DFT results

Formula  Symmetry  System  Functional  Remark  Volume per atom [Å3/atom]  measured
C2H4N2S2  P21/c, monoclinic  -  r²SCAN+D3(BJ)  -  12.1  -
Rb4HfS4  I-42m, tetragonal  -  HSE  -  46.0  -
In4SnSe4  Pa-3, cubic  -  DFT-LDA  -  27.9  -
Sc5Co4Cu  P4/mmm, tetragonal  -  SevenNet-0 (machine-learned potential)  -  15.6  -
Ca2NiO3F  P4/nmm, tetragonal  -  GGA-PBEsol  -  11.7  -
SnHg4Se2Te3  R3m, rhombohedral  -  GGA-PBEsol  -  26.0  -
CuNCO  P21/m, monoclinic  +0.75% (001) biaxial strain  rev-vdW-DF2  doubtful: it relaxed to a cell whose proportions differ from the given one's by over 8%  13.8  -
Co3PdNi4  C2/m  at 2.5 GPa  PET-OMat-S (machine-learned potential)  -  11.3  -
SiGe2N4  P21/m  -  GGA-PBEsol  -  11.7  -
Ge3Sn4C5  P3m1, trigonal  -  GGA-PBEsol  -  15.9  -
CdO  P63/mmc, hexagonal  -  PET-MAD-S 1.6 (machine-learned potential)  -  13.0  CdO (Fm-3m): volume 12.95 Å³/atom (diffraction)
Ga2In2P3As  I-4m2, tetragonal  -  HSE  -  23.6  -
ZrNb6C2N5  Imm2, orthorhombic  -  HSE  -  10.9  -
W2Mo5Co  Pmmm, orthorhombic  -  GGA-PBEsol  -  14.9  -
zinc blende HgTe  -  -  PET-OMAD-S (machine-learned potential)  -  34.7  volume 33.50 Å³/atom (diffraction)
α-PbO  P4/nmm, tetragonal  -  r²SCAN+rVV10  -  19.8  volume 19.68 Å³/atom (77 K, diffraction)
Cd2SiGeO6  R-3, rhombohedral  R-3 ordering, 100% unlike pairs  MACE-MPA-0+D3(BJ) (machine-learned potential)  -  11.0  -
Fe2Co2Pd5Au3  Cm, monoclinic  -  PET-OMat-S (machine-learned potential)  -  14.9  -
Hf6MoCu  Pmmm, orthorhombic  -  r²SCAN+SOC  -  19.8  -
C10H10AuN2S8  P-1, triclinic  -  rev-vdW-DF2  -  13.2  volume 13.30 Å³/atom (150 K, diffraction)
ordered Mg0.5Zn0.5O  R-3m, rhombohedral  -  GGA-PBEsol  -  9.5  -
InNbP2O8  C2/m, monoclinic  under 3 GPa  GGA-PBEsol  -  14.0  -
Ge3Se4  C2/m, monoclinic  +1.6% (010) biaxial strain  r²SCAN  -  23.5  -
Hf2TaSe6  R-3, rhombohedral  -0.8% (0001) biaxial strain  rev-vdW-DF2  -  23.3  -
Ga2SiO  I-42d  -  r²SCAN  -  16.6  -
Sn2Si5C  I-4, tetragonal  +3.6% (001) biaxial strain  GGA-PBEsol  -  20.3  -
HfTiSnS6  R-3, rhombohedral  +1.5% axial strain in the [11-20] direction  rev-vdW-DF2  -  21.8  -
VPd4Au3  Fmmm  -3% biaxial strain in the (001) plane  GGA-PBEsol  -  14.9  -
BaSrCdLaTe4  P2/m  -  GGA-PBEsol  -  34.6  -
RbAlI4O12  C2, monoclinic  -  GGA-PBEsol  -  16.1  -
Bi2SSe2  C2/m  at 0.5 GPa  PET-OMat-S+D3(BJ) (machine-learned potential)  -  27.7  -
Nb7Ru  Im-3m, cubic  -  HISS  -  17.1  -